Calculated properties

Li3N (space group P6/mmm) by PBE+D3 => calculated band-gap energy 1.15 eV; vs observed: band gap 2.2 eV (300 K)
RbY(TeO₃)₂ (space group Pnma) by PBE+D3 => lattice parameter along the a axis 13.630 Å, cell parameter along the b axis 6.101 Å, unit-cell edge length c 8.643 Å; vs observed: a = 13.728, b = 6.041, c = 8.632 Å (298 K, diffraction, on the paper's own axes)
silver gallium ditelluride (AgGaTe₂) (space group I-42d) by r2SCANh => ΔH_f -0.39 eV atom⁻¹; vs observed: formation enthalpy -0.3099 eV/atom (298 K, EMF)
bismuthinite (bismuth trisulfide) (space group Pnma), geometry optimized at the r²SCAN+rVV10 level by DD-r2SCANH with spin-orbit coupling => calculated band-gap energy 1.48 eV; vs observed: band gap 1.3 eV (direct)
FeGe(OH)₆ (space group P1) by r2SCAN0 => shear modulus (isotropic average) 54.3 GPa, E_iso 135 GPa, Poisson's ratio (polycrystalline average) 0.239
cerium mononitride (CeN) (space group Fm-3m) by rVV10 => ΔH_f -1.60 eV atom⁻¹; vs observed: formation enthalpy -326.4 kJ/mol, or -1.691 eV/atom (cubic, 298 K)
HfAu2 (space group I4/mmm) by rVV10 => ΔH_f -0.54 eV atom⁻¹
pyrite-type nickel disulphide (space group Pa-3) by LDA => single-crystal elastic constant C33 196 GPa, single-crystal elastic constant C44 61.1 GPa, single-crystal elastic constant C66 61.1 GPa